DFT results

At the DFT (PBEsol) level, Al3 Li4 in Immm shows a volume of 16.2 Å3/atom.

According to SCAN+rVV10, Hg1 S5 Sn4 in R3̄m has a volume of 23.5 Å3/atom.

At the HSE06 hybrid DFT level, Al1 La1 Te2 in Pm (-3.6% uniaxial deformation along [001]) shows a volume of 28.7 Å3/atom.

At the DFT-LDA level, CoNiAl4 in P4/mmm shows a volume of 14.4 Å3/atom.

According to DFT (PBEsol), Bi1 Cu1 O1 Pd1 in P4/nmm has a volume of 18.1 Å3/atom.

According to PET-OMAD-S (machine-learned potential), ordered In₀.₅Ga₀.₅As₀.₇₅Sb₀.₂₅ in P3m1 has a volume of 26.9 Å3/atom.

According to MACE-MPA-0 (machine-learned potential), ordered CoNiAs₀.₂₅P₀.₇₅ in I4mm has a volume of 11.5 Å3/atom.

At the r2SCAN meta-GGA level, Al1 Ga2 Sb1 Te3 in Cm shows a volume of 31.4 Å3/atom.

At the DFT (PBEsol) level, Ag4 Cu4 Ge1 in I4/mmm shows a volume of 14.4 Å3/atom.

According to vdW-DF, Cu1 La4 Ru1 in Cmmm has a volume of 35.3 Å3/atom.

According to r2SCAN meta-GGA, O10 Pb4 Zr3 in I4/mmm has a volume of 14.9 Å3/atom.

According to PET-MAD-S 1.6 (machine-learned potential), CuAlCl4 in I-4 has a volume of 24.7 Å3/atom. In experiments on CuAlCl4 (Pna21), the volume is 25.06 Å³/atom (293 K, diffraction).